First-principles data

| Crystal | Symmetry | Case | observed | Functional | Result |
|---|---|---|---|---|---|
| HfSeS | #164 | -1.5% biaxial strain in the (0001) plane | - | PBE+D3(BJ) | lattice parameter a 3.602 angstrom; unit-cell edge length c 23.82 angstrom; theoretical density 7.187 g/cc; mean nearest-neighbour (NN) spacing 2.591 angstrom; shortest S–neighbor distance in the first coordination shell 2.536 angstrom; maximum first-shell bond length around sulfur 2.538 angstrom |
| In3P2Sb | #119 | - | - | PBE | Hill-averaged shear modulus G_H 25.15 GPa; Hill-averaged Young's modulus 64.66 GPa; elastic stiffness coefficient c11 88.51 GPa; elastic stiffness coefficient c12 24.13 GPa; elastic stiffness coefficient c13 38.51 GPa; elastic stiffness coefficient c33 72.21 GPa |
| rocksalt strontium monosulfide | - | +2.4% biaxial strain in the (110) plane | unstrained SrS (Fm-3m): band gap 4.1 eV | PBE+D3 | calculated band gap E_g 2.8 eV |
| Dy2KRbS4 | #12 | -1% biaxial strain in the (001) plane | - | PBE | DOS near E_F (about ±0.2 eV) 1.204 states/eV per atom; degree of spin polarisation around E_F -100 %; highest spin moment of any atom 4.814 Bohr magnetons; strain energy 1.517 meV atom⁻¹; direction-averaged in-plane stress σ_ip (positive for tension) -0.919 GPa |
| Cd3MgS2Se2 | #156 | - | - | PBE | formation energy -0.8 eV atom⁻¹ |
| AlMg2Sr | #123 | - | - | PET-MAD-S 1.6 (machine-learned potential) | lowest optical-branch frequency at the BZ center (negative for an imaginary mode) 120.5 1/cm |
| InSc2N3 | #71 | -1.2% biaxial strain in the (001) plane | - | PBEsol | lowest optical-branch frequency at the BZ center (negative for an imaginary mode) 136.0 1/cm; relative permittivity ε_r (electronic contribution, averaged over directions) 9.482; mean long-wavelength refractive index 3.079 |
| Nb3Ru2N5 | #166 | at 12 GPa | - | r2SCAN | V/N 10 Å3/atom |